compound; space group; case; functional; result; experiment
Ni2GeSi; P21/m; (010) surface, 3.4 Å film; DFT-PBE; work function Φ 4.5 eV; -
tetragonal scheelite BiVO4; -; -; LDA+U; average volume per atom 13 Å³/atom; BiVO4 (Pbcn): volume = 13.51 Å³/atom (diffraction)
ordered Ga0.5Al0.5P; Pmc2_1; -; DFT-r2SCAN; ΔE_f -0.6 eV per atom; -
RhNiAl2; P4/mmm; (110) surface, 8.3 Å thick film; SevenNet-l3i5 (machine-learned potential); surface energy 1.5 J m⁻²; -